Simulation summary

Cu2 S2 Si1 Te2 Zn1 (C2); r2SCAN+SOC; cell volume per atom 21.9 A^3/atom
hafnium indium carbide MAX phase (P6_3/mmc); MACE-MPA-0 (machine-learned potential); cell volume per atom 17.7 A^3/atom
AgBi3S6 (P-1); HSE; cell volume per atom 24.7 A^3/atom
In1 Pd2 Pt1 (P4/mmm); r²SCAN; cell volume per atom 16.0 A^3/atom
Al1 Pd1 Sn1 (F-43m); HSE03; cell volume per atom 19.5 A^3/atom
Al3 As2 P1 (P6_3mc), -2% strain applied along the [1-100] axis; GFN1-xTB (tight binding); cell volume per atom 21.3 A^3/atom
Fe3 Pt1 (R-3m); SOGGA; cell volume per atom 12.5 A^3/atom; vs expt.: Fe3 Pt1 (Pm-3m): volume 12.97 Å³/atom (diffraction)
Lu2 O12 W1 Y4 (P-1); PET-OMAD-S (machine-learned potential); cell volume per atom 13.2 A^3/atom
Hg1 S2 Sn1 (P6_3mc); rVV10; cell volume per atom 27.4 A^3/atom
As5 Ga1 Sc4 (Imm2); PET-OMat-S (machine-learned potential); cell volume per atom 27.7 A^3/atom
hcp ruthenium (P6_3/mmc); PET-OMAD-S (machine-learned potential); cell volume per atom 13.3 A^3/atom; vs expt.: volume 13.57 Å³/atom (diffraction)
Nb3N5 (Cmcm); PBE0+SOC; cell volume per atom 12.7 A^3/atom